Calculated properties

When trigonal Ba2SeH2 in P-3m1 is calculated with WC, the direction-averaged hole mass m_h (harmonic mean) is 0.644 m₀.
When tetragonal Cs2PbH4 in I4/mmm is calculated with PET-MAD-S 1.6+D3(BJ) (machine-learned potential), the polycrystalline shear modulus in the Voigt-Reuss-Hill approximation is 13.33 GPa, the isotropic Young's modulus in the Voigt–Reuss–Hill (VRH) scheme is 31.61 GPa, the stiffness matrix element C11 is 45.66 GPa, the stiffness matrix element C12 is 2.62 GPa, the stiffness matrix element C13 is 4.57 GPa and the stiffness matrix element C33 is 36.60 GPa.
We ran r2SCAN on Y4ZnGe3 in P4/mmm and found that its volume per atom is 22.5 A^3/atom.
We ran GFN1-xTB (tight binding) on rock-salt InP in Fm-3m (-1.5% uniaxial strain along [111]) (remark: without LO-TO splitting) and found that its highest Γ-point phonon frequency is 240 cm-1. Experiment gives unstrained InP (zinc blende, F-43m) a highest zone-centre phonon of 305 cm⁻¹ (single crystal, 300 K, Raman scattering).
We ran PET-OMat-S (machine-learned potential) on trigonal NbTi3Sb2P2 in P3m1 (ε_[0001] = -1.5%, uniaxial) and found that its softest optical mode frequency at q = 0 (negative if unstable) is 94.76 cm-1.
We ran PBEsol on trigonal BaRhAsO6 in P312 (remark: without LO-TO splitting) and found that its highest Γ-point phonon frequency is 680 cm-1.
We ran MACE-MPA-0 (machine-learned potential) on orthorhombic ordered KCl0.2I0.8 in Immm and found that its E_f is -1.70 eV atom⁻¹.
When 1T-VS2 (ε_[11-20] = -1.2%, uniaxial) is calculated with rVV10, the net spin moment is 0.17 μB per atom.
We ran r2SCAN+D3(BJ) on trigonal Se (-2.25% (10-10) biaxial strain) and found that its energy relative to the unstrained structure is 3.960 meV/atom and its mean in-plane stress σ_∥ (positive = tensile) is -1.010 GPa.
When tetragonal W2Mo in P4/mmm is calculated with r2SCAN, the electronic DOS in a window of about ±0.2 eV centered on the Fermi energy is 0.465 states/eV per atom, the Drude plasma energy ħω_p averaged over directions is 7.359 eV, the in-plane Drude plasma frequency is 7.340 eV, the intraband plasma frequency ω_p (E ∥ c) is 7.397 eV, the mean ρ_0 × λ over crystal directions is 8.090 10⁻¹⁶ Ω m² and the basal-plane resistivity scaling figure of merit (ρ_0λ) is 8.227 10⁻¹⁶ Ω m².
We ran LDA on In4N2AsSb in Pmm2 (remark: doubtful: it includes the strain energy of another functional's geometry) and found that its E_f is 0.12 eV atom⁻¹.
We ran PBEsol on hexagonal Ti2VC2Si in P-6m2 and found that its compression modulus is 212 GPa.
When W2Ru3Al3 in P-6m2 is calculated with MS2, the volume per atom is 14.2 A^3/atom.
When monoclinic Eu4O4SeS in C2/m is calculated with r2SCAN, the electronic DOS in a window of about ±0.4 eV centered on the Fermi energy is 0.752 states/eV per atom, the spin polarization near the Fermi level is 94.86 %, the maximum zone-centre phonon frequency ω_max of the modelled cell is 445.5 cm-1 and the largest local magnetic moment (spin contribution) is 6.123 Bohr magnetons.
When Sn3GeO8 in Pmmm is calculated with HSE06 (remark: without LO-TO splitting), the highest Γ-point phonon frequency is 834 cm-1.
When cubic WSnO4 in P213 is calculated with CHGNet 0.3.0 (machine-learned potential), the volume per atom is 19.9 A^3/atom. Experiment gives WSnO4 (Pnna) a volume of 13.65 Å³/atom (diffraction).